{"formula": "1T'-TaTe2", "case": "+3% (100) biaxial strain, out-of-plane dimension fixed", "xc": "rev-vdW-DF2", "DOS within ~0.2 eV of EF [states/eV per atom]": 0.418, "strain-induced change in total energy [meV atom⁻¹]": 14.57, "average in-plane stress (tensile positive) [GPa]": 2.724}
{"formula": "TiVPtS6", "sg": "Cm, no. 8", "case": "under biaxial strain of -1% in the (010) plane", "xc": "LDA", "highest spin moment of any atom [Bohr magnetons]": 0.851, "strain-induced change in total energy [meV atom⁻¹]": 1.310, "average in-plane stress (tensile positive) [GPa]": -1.280}
{"formula": "NbCo2", "sg": "P63/mmc, no. 194", "case": "under biaxial strain of -4.5% in the (10-10) plane", "xc": "PBEsol", "DOS within ~0.4 eV of EF [states/eV per atom]": 1.359, "DOS spin polarization near EF [%]": -8.02, "highest spin moment of any atom [Bohr magnetons]": 0.748, "strain-induced change in total energy [meV atom⁻¹]": 80.40, "average in-plane stress (tensile positive) [GPa]": -24.76}
{"formula": "Cu2Al3", "sg": "P-3m1, no. 164", "case": "ε = +2.4% along [1-100], all other strain components zero", "xc": "PET-OMAD-S (machine-learned potential)", "strain-induced change in total energy [meV atom⁻¹]": 4.024, "uniaxial stress (+ tensile, − compressive) [GPa]": 3.568}
{"formula": "Ta4Rh", "sg": "I4/m, no. 87", "xc": "r2SCAN", "mean atomic volume [A^3/atom]": 17.1}
{"formula": "Ti5In4Ge", "sg": "P4/mmm", "xc": "MACE-MPA-0 (machine-learned potential)", "remark": "without LO-TO splitting", "highest-frequency Γ mode without LO–TO splitting [1/cm]": 240}
{"formula": "Ru2Co3Rh", "sg": "Pmm2", "xc": "MACE-MPA-0 (machine-learned potential)", "shear modulus (VRH average) [GPa]": 128.4, "Young's modulus (Voigt–Reuss–Hill average) [GPa]": 326.3, "Poisson's ratio (Voigt–Reuss–Hill average)": 0.271, "polycrystalline longitudinal sound velocity [km/s]": 6.233, "shear sound speed (polycrystalline) [km/s]": 3.494, "Debye characteristic temperature from elastic data [K]": 496.5}
{"formula": "chalcopyrite CuAlSe2", "case": "under biaxial strain of +1.5% in the (100) plane", "xc": "MACE-MPA-0 (machine-learned potential)", "mean atomic volume [A^3/atom]": 22.5, "experimental value": "unstrained CuAlSe2 (I-42d): volume 21.54 Å³/atom (diffraction)"}
{"formula": "CoNi2Pb", "sg": "P4/mmm, no. 123", "xc": "v2-sregTM", "DOS within ~0.2 eV of EF [states/eV per atom]": 0.524, "average band velocity magnitude at EF [10⁵ m/s]": 2.433, "DOS spin polarization near EF [%]": -52.15, "highest spin moment of any atom [Bohr magnetons]": 0.988}
{"formula": "Ba2SrFeO6", "sg": "Fm-3m, no. 225", "xc": "PET-OMat-S (machine-learned potential)", "bulk modulus B [GPa]": 98}
{"formula": "Ba2InP2", "sg": "Cmc21", "case": "+1.5% biaxial strain in the (001) plane, other dimensions held", "xc": "LDA", "remark": "doubtful", "DOS within ~0.2 eV of EF [states/eV per atom]": 0.312}
{"formula": "YGaO3", "sg": "Pm-3m, no. 221", "xc": "r2SCAN", "electron band mass [m₀]": 0.51}
{"formula": "ZrW2C2", "sg": "Immm", "xc": "HSE06", "mean atomic volume [A^3/atom]": 13.2}
{"formula": "LiTiNO", "sg": "Pmmn", "xc": "PET-OMAD-S (machine-learned potential)", "bulk modulus B [GPa]": 155}
{"formula": "Zr6FeSb2", "sg": "P-62m, no. 189", "xc": "r2SCAN+rVV10", "remark": "doubtful: it includes the strain energy of another functional's geometry", "E_f [eV atom⁻¹]": -0.54}
{"formula": "Mn2IrZn2PtAl2", "sg": "P-4m2", "xc": "SevenNet-0 (machine-learned potential)", "remark": "doubtful: it relaxed to a cell whose proportions differ from the given one's by over 8%", "E_f [eV atom⁻¹]": -0.42}